DFT results

[DFT-r2SCAN] NiPbF6 (R-3): calculated band-gap energy = 1.1 eV
[DFT-HSE06] BaMgTe2 (Pnma): calculated band-gap energy = 2.4 eV
[DFT-HSE06] Nd3PbN (Pm-3m): calculated band-gap energy = 0.0 eV
[TPSSh] CuAgIn2Se2Te2 (P1), +1.5% shear deformation between [010] and [100]: calculated band-gap energy = 0.6 eV
[LDA+SOC] CaGaGeH (P3m1): calculated band-gap energy = 0.3 eV
[DFT (LDA)] LiSc2NbO6 (R3), +3% biaxial strain in the (0001) plane: calculated band-gap energy = 3.5 eV
[r2SCAN+D3(BJ)] CdS (P3_221): calculated band-gap energy = 1.5 eV; vs measured: CdS (wurtzite, P63mc): band gap = 2.41 eV (300 K)
[MS0] Cs2LiAg3F6 (C2): calculated band-gap energy = 1.7 eV
[HSE12s] SnPbGe2CSi3 (Pm): calculated band-gap energy = 0.0 eV
[HSEsol] CaInVF6 (P312), under uniaxial strain of -0.75% in the [0001] direction: calculated band-gap energy = 3.2 eV
[DFT-HSE06] Nb5Pd (Cmmm), -1% biaxial strain in the (010) plane: calculated band-gap energy = 0.0 eV
[DFT-HSE06] AlInP2 (Pmn2_1): calculated band-gap energy = 2.3 eV; vs measured: In0.5Al0.5P (zincblende random alloy, F-43m): smallest direct gap = 2.6 eV (film, low-temperature optical absorption)
[DFT-HSE06] CsNO2 (Cm): calculated band-gap energy = 4.5 eV
[DFT-HSE06] AgZn2AlS4 (I-42m): calculated band-gap energy = 3.1 eV
[PBEsol+SOC] FePdRhGe (F-43m): calculated band-gap energy = 0.0 eV
[DFT-HSE06] α-NbPd3, biaxially strained by -1.5% in the (110) plane: calculated band-gap energy = 0.0 eV
[DFT-HSE06] Cd3S2Te (I-4m2): calculated band-gap energy = 1.4 eV
[DD-RSH-CAM] HgZn5S3Se3 (P3m1): calculated band-gap energy = 2.3 eV
[DFT-HSE06] YScCdAg (P4mm): calculated band-gap energy = 0.0 eV
[HSEsol+SOC] Na2LiTlCl6 (Fm-3m): calculated band-gap energy = 2.9 eV
[DFT-HSE06] PbSc2GeO6 (R3), fixed PbSc2SnO6 cell: calculated band-gap energy = 3.5 eV
[mTASK] HfPtSe3Te (P3m1), -0.75% biaxial strain in the (0001) plane: calculated band-gap energy = 0.5 eV
[HISS] BaTiAs2 (P6_3/mmc), biaxially strained by +1.2% in the (0001) plane: calculated band-gap energy = 0.0 eV
[WC] SrCuAg (P-6m2): calculated band-gap energy = 0.0 eV
[DFT-HSE06] Ca2LaTaO6 (R-3), fixed Sr2LaTaO6 cell: calculated band-gap energy = 5.1 eV
[rMS-RPBEl] HfC2 (P6/mmm), on the lattice of HfB2: calculated band-gap energy = 0.0 eV
[mBJ] R-phase BiFeO3, -1.5% strain along the [0001] axis, no transverse cell relaxation: calculated band-gap energy = 2.4 eV
[WC] RbTl2NbSe4 (I-42m): calculated band-gap energy = 2.1 eV
[evGW0@r2SCAN] Sr2TlInBr2Cl4 (P1): calculated band-gap energy = 5.8 eV
[DFT-PBEsol] wurtzite CdO, under uniaxial strain of +2% in the [1-100] direction: calculated band-gap energy = 0.0 eV; vs measured: unstrained CdO (Fm-3m): optical gap = 2.5 eV (direct)
[HISS+SOC] TaGeSi (Cmmm): calculated band-gap energy = 0.0 eV; vs measured: TaGeSi (phase not stated): band gap = 0 eV (metallic, no gap)
[DFT-r2SCAN] Lu2C3N6 (R32), +2.25% biaxial strain in the (10-10) plane, other dimensions held: calculated band-gap energy = 3.9 eV